Compound & Space group & Case & Functional & Result & measured \\
\hline
ScSb3S6 & R-3 & - & r2SCAN+SOC & calculated band gap 1.85 eV & - \\
Mg2Cd2Hg2TeS5 & C2 & -3% uniaxial strain along [010] & HSE06 & calculated lowest direct band-gap energy E_dir 1.667 eV; energy relative to the unstrained structure 1.859 meV atom⁻¹; uniaxial tensile stress (negative in compression) -0.721 GPa & - \\
BeCuInSe3 & Cm & - & r2SCAN & Voigt–Reuss–Hill shear modulus 30.24 GPa; aggregate Young's modulus Y (VRH) 78.75 GPa; Poisson's ratio (Hill) 0.302; polycrystalline P-wave velocity 4.459 km s⁻¹; isotropic aggregate V_S 2.374 km s⁻¹ & - \\
LiAgZnSiSe3Te & P1 & - & MACE-MPA-0 (machine-learned potential) & ΔH_f -0.54 eV atom⁻¹ & - \\
ScPd2Cu & P4/mmm & - & BEEF-vdW & atomic volume 15.7 A^3/atom & - \\
Ta3NbMo2 & P4/mmm & - & r2SCAN & lowest zone-centre optic mode frequency (negative when imaginary) 52.76 cm^-1 & - \\
Ga5AlN4Sb2 & Pmm2 & - & HSE06 & lowest zone-centre optic mode frequency (negative when imaginary) -352.4 cm^-1 & - \\
AlB2-type scandium diboride & - & - & MS0 & atomic volume 10.1 A^3/atom & volume = 10.08 Å³/atom (diffraction) \\
HfAuCu4 & F-43m & - & r2SCAN-L & ΔH_f -0.24 eV atom⁻¹ & - \\
CdZn3SeTe3 & R3m & P = 2 GPa & revPBE0 & atomic volume 28.4 A^3/atom & - \\
MoSi & P213 & on the lattice of VSi & PBEsol & lowest zone-centre optic mode frequency (negative when imaginary) 152.9 cm^-1 & - \\
MgGeP2 & I-42d & - & SCAN0 & calculated band gap 2.90 eV & MgGeP2 (sphalerite, F-43m): band gap = 2.0 eV \\